Simulation summary

NiCO3 (R-3c) was studied in r2SCAN meta-GGA, where its theoretical widest gap in the density of states around EF equals 3.010 eV and its theoretical HOMO-LUMO gap equals 3.010 eV.

Within PBE+D3(BJ), a two-dimensional (2D) nanosheet of BiSb3Te6 (Cm, no. 8) (2 layers) is found to have an energy of cleavage of 0.62 J/m2.

Within HSE06@PBE, InAlO3 (C2/m) is found to have a theoretical widest gap in the density of states around EF of 3.995 eV and a theoretical HOMO-LUMO gap of 3.995 eV.

Within DFT (PBEsol), Si8TaTi2Zr (Pmm2, no. 25) is found to have a ΔEf of -0.61 eV/atom.

A neutral O monovacancy (V_O) (site 4 of 4) in O6Sc2SrZr (Pmc21, no. 26) (40-atom cell, from the pure elements) was studied in DFT (PBEsol), where its energy of formation equals 5.96 eV.

Within PET-MAD-S 1.6 (machine-learned potential), VMoGe4 (P21/m) is found to have a ΔEf of -0.14 eV/atom.

Within RPBE, the (100) surface of PtNiSi2 (Pmn21) (3.5 Å film) is found to have a near-Fermi-level density of states (DOS, window half-width ≈ 0.2 eV) of 0.636 states/eV per atom.

Within DFT (PBE), O substituting for Cl in α-CsCl (Pm-3m) (1 in 16) is found to have a lattice parameter a of 4.188 Å, a doped-site bond distance d_avg, averaged over the 8 nearest neighbours of 3.545 Å and a volume change per atom of -1.401 %.

A two-dimensional (2D) nanosheet of 1T-SSeSn (2 layers) was studied in HSE06@PBE (remark: doubtful), where its ionization potential equals 6.30 eV.

Within r2SCAN meta-GGA, a two-dimensional (2D) nanosheet of carbon (R-3m, no. 166) (3 layers) is found to have an electron work function of 4.35 eV. Measurements on C (graphene, P63/mmc) find a work function of 4.46 eV (monolayer, threshold X-PEEM).

A neutral N monovacancy (V_N) (next to 6 Sc) in ordered Sc0.75In0.25N (Pm-3m, no. 221) (32-atom cell, from the pure elements) was studied in DFT (PBE) (remark: doubtful: it includes the strain energy of another functional's geometry), where its energy of formation equals 3.99 eV.

A neutral Ge monovacancy (V_Ge) (next to 6 S) in ordered GeS1.75Se0.25 (R3m, no. 160) (24-atom cell, from the pure elements) was studied in DFT (PBEsol), where its energy of formation equals 4.63 eV.

The (101) face of ThCr2Si2-type As2BaRu2 (11.9 Å film) was studied in r2SCAN meta-GGA, where its electron work function equals 4.19 eV.

Within DFT (PBEsol), the (11-20) face of GaInMgO4 (R3m, no. 160) (6.7 Å film) is found to have a surface energy per unit area of 1.21 J/m2.

Within DFT-LDA, HfO9Si3Sr (P-6c2, no. 188) (remark: doubtful: it includes the strain energy of another functional's geometry) is found to have a ΔEf of -3.41 eV/atom.

A neutral interstitial H atom (H_i) in AgAsSr (P63/mmc, no. 194) (24-atom cell, from the pure elements) was studied in r2SCAN meta-GGA (remark: doubtful), where its energy of formation equals 0.82 eV.

ordered SnS0.125Se0.625Te0.25 (Pm, no. 6) was studied in optB88-vdW, where its harmonic mean of the directional hole effective masses equals 0.391 m_0.

Within DFT (PBEsol), a neutral As monovacancy (V_As) in AlAsGaN (P3m1, no. 156) (36-atom cell, from the pure elements) is found to have an energy of formation of 0.07 eV.

ordered Hf0.5Zr0.5As2 (Pmn21, no. 31) was studied in MACE-MPA-0 (machine-learned potential), where its modulus of rigidity (Hill average) equals 67.65 GPa and its Hill-averaged Young's modulus equals 168.3 GPa.

A sheet of rhombohedral GeSe (R3m) (2 layers) was studied in r2SCAN meta-GGA (remark: doubtful), where its electron affinity χ equals 3.44 eV. Measurements on GeSe (Pnma) find an electron affinity of 4.27 eV (ionisation energy less the band gap).

Substitutional P on the Se site (P_Se) (next to 3 Cd and 1 Hg) in ordered Cd0.4Hg0.6Se0.4Te0.6 (Cm, no. 8) (1 in 6) was studied in r2SCAN meta-GGA, where its lattice parameter a equals 15.03 Å, its unit-cell edge length b equals 4.497 Å, its length of lattice vector c equals 11.05 Å, its doped-site bond distance d_avg, averaged over the 4 nearest neighbours equals 2.497 Å and its volume change per atom equals -1.302 %.

The (110) face of L21 Cu2InLu (6.8 Å film) was studied in DFT (PBEsol), where its electron work function equals 3.98 eV.

Within MACE-MPA-0+D3(BJ) (machine-learned potential), In3O6Sc (R3, no. 146) is found to have a ΔEf of -2.27 eV/atom.

ordered Sn0.25Ge0.75 (Fmm2, no. 42) was studied in PW91, where its near-Fermi-level density of states (DOS, window half-width ≈ 0.4 eV) equals 0.117 states/eV per atom.